Simulation summary

r2SCAN+D3(BJ) predicts that trigonal Mo2Se8TiW (P3m1) has a formation energy of -0.81 eV/atom.
HSE06 predicts that tetragonal Al2Ta5W (P-4m2) has a formation energy of -0.14 eV/atom.
TPSS predicts that orthorhombic Ni3Ti (Pmmn) (remark: doubtful: it includes the strain energy of another functional's geometry) has a formation energy of -0.44 eV/atom. Experimentally, Ni3Ti (P63/mmc) has a formation enthalpy of -140.16 kJ/mol (298 K).
HSE06 gives D022 TaPd3 (I4/mmm) a formation energy of -0.63 eV/atom. As measured, it has a formation enthalpy of -144.4 kJ/mol (direct synthesis calorimetry at 1473 K).
r2SCAN+D3(BJ) predicts that triclinic C16H4F6P2S2 (P-1) has a formation energy of -0.35 eV/atom.
PBEsol predicts that MnAu2Ga (Fm-3m) has a formation energy of -0.09 eV/atom.
RPA@r2SCAN gives tetragonal LiNbPt2 (P4/mmm) (remark: doubtful: it includes the strain energy of another functional's geometry) a formation energy of -0.63 eV/atom.
r²SCAN gives trigonal Co4Nb2Si3 (P-3m1) (remark: doubtful: a missing or small moment may come from starting with too little spin, or none) a formation energy of -0.14 eV/atom.
vdW-DF-cx gives monoclinic C4H12AgN2O6 (C2/c) (remark: doubtful: it includes the strain energy of another functional's geometry) a formation energy of -0.60 eV/atom.
RPA@r2SCAN predicts that cubic CaMnO3 (Pm-3m) (remark: not the ground state) has a formation energy of -2.44 eV/atom. When CaMnO3 (Pnma) is measured, the formation enthalpy is -1238 kJ/mol, or -2.566 eV/atom (powder).
N12 predicts that orthorhombic ordered In0.5Ga0.5As0.5Sb0.5 (Pmmn) has a formation energy of 0.00 eV/atom.
r²SCAN gives orthorhombic LaSc3Se6 (Imm2) a formation energy of -1.92 eV/atom.